Simulation summary

| Crystal | Symmetry | System | Theory | Remark | Formation energy per atom [eV atom⁻¹] | experimental value |
|---|---|---|---|---|---|---|
| Cs2SnI6 double perovskite | - | - | PET-OMat-S (machine-learned potential) | - | -1.1 | - |
| Be3La2AsP3 | P-6m2, #187 | - | DFT-PBE | - | -0.7 | - |
| ZrPtSi2 | Pmn21, #31 | - | DFT (LDA) | doubtful: it includes the strain energy of another functional's geometry | -0.8 | - |
| Ga4Te3Se | - | sheet | DFT-PBEsol | - | -0.3 | - |
| Cd6Se3Te2S | Cm, #8 | - | DFT-PBE | doubtful: it includes the strain energy of another functional's geometry | -0.6 | - |
| B11 ZrAg | P4/nmm, #129 | - | rev-vdW-DF2 | doubtful: it includes the strain energy of another functional's geometry | -0.1 | - |
| Cd3SSe2 | Cm, #8 | - | DFT-PBEsol | - | -0.6 | - |
| SiC | Pm, #6 | - | DFT-PBE | - | 0.4 | SiC (3C, F-43m): formation enthalpy -62.7 kJ/mol (298 K) |
| Cs2CoS2 | Ibam, #72 | - | DFT-PBE | - | -0.8 | - |
| D022 VAl3 | I4/mmm | - | DFT-PBEsol | doubtful: it includes the strain energy of another functional's geometry | -0.3 | formation enthalpy -111 kJ/mol, or -0.288 eV per atom (at 298 K, by calorimetry) |
| ordered MgSn2.5Ge0.5O4 | Pm, #6 | - | WC | - | -1.6 | - |
| AgTcO4 | I41/a, #88 | - | rSCAN | doubtful: it includes the strain energy of another functional's geometry | -1.2 | - |